Simulation summary

crystal; space group; case; theory; remark; compression modulus [GPa]; experiment
epsilon-TiH2; I4/mmm; at 6 GPa; PET-OMAD-S (machine-learned potential); -; 170; TiH2 (I4/mmm): bulk modulus 142 GPa (powder, synchrotron X-ray diffraction to 90 GPa)
orthorhombic W2TaAg; Cmm2; -; PET-OMat-S (machine-learned potential); doubtful: the cell is unstable against strain in DFT; 191; -
PdPtSn2; P-3m1; -; PET-OMat-S (machine-learned potential); -; 108; -
hexagonal GaAuLa; P63/mmc; -; GGA-PBEsol; -; 80; -
wurtzite BeO; P63mc; at 3 GPa; PET-OMAD-S (machine-learned potential); -; 223; BeO (P63mc) at ambient pressure: bulk modulus 212 GPa
tetragonal NbTaC2; P4/mmm; -; PET-MAD-S 1.6 (machine-learned potential); -; 235; -
tetragonal InGaN2; I-42d; -; GGA-PBEsol; -; 159; -
chalcopyrite lithium indium telluride; -; -; GGA-PBEsol; -; 26; -
rhombohedral LiNaN2O6; R-3; -; GGA-PBE; -; 32; -
tetragonal molybdenum phosphide (MoP); I41md; -; PET-OMAD-S (machine-learned potential); -; 220; MoP (WC-type hexagonal, P-6m2): bulk modulus 213 GPa (powder, 300 K, high-pressure synchrotron XRD)
Rb3AgCl4; Pm-3m; -; PET-OMAD-S (machine-learned potential); -; 20; -
cubic LuLa3S4; Pm-3m; -; PET-OMat-S (machine-learned potential); -; 80; -
wurtzite InN; P63mc; at 4.5 GPa; GGA-PBEsol; -; 156; InN (wurtzite, P63mc) at ambient pressure: bulk modulus 140 GPa (300 K, adiabatic, derived from measured elastic constants)
tetragonal W2TaMo; P4/mmm; -; r2SCAN meta-GGA; -; 279; -
RhCuAl2; Fm-3m; -; r2SCAN meta-GGA; -; 173; -
rocksalt cadmium selenide; -; -; GGA-PBEsol; -; 71; bulk modulus 74 GPa (6-coordinate, high-pressure phase)
cubic GaAlAu; F-43m; -; GGA-PBEsol; -; 107; -
rock-salt KBr; Fm-3m; at 6 GPa; PET-OMAD-S (machine-learned potential); -; 43; KBr (rocksalt, Fm-3m) at ambient pressure: bulk modulus 14.64 GPa (298 K, isothermal, from compiled elastic constants)
orthorhombic Cu2TaTi; Pmmm; -; r2SCAN meta-GGA; -; 164; -
cubic beryllium telluride (BeTe); F-43m; -; GGA-PBEsol; -; 61; bulk modulus 66.8 GPa (zinc blende (B3), powder, 300 K)
rock-salt CsF; Fm-3m; -; GGA-PBE; -; 21; bulk modulus 23.5 GPa (rock-salt)
rhombohedral magnesium cyanamide (MgCN2); R-3m; +2.4% biaxial strain in the (0001) plane; GGA-PBEsol; -; 88; -
L21 AlNi2Sc; -; -; GGA-PBEsol; -; 144; -
antifluorite sodium selenide; Fm-3m; +2% biaxial strain in the (110) plane; GGA-PBEsol; -; 22; -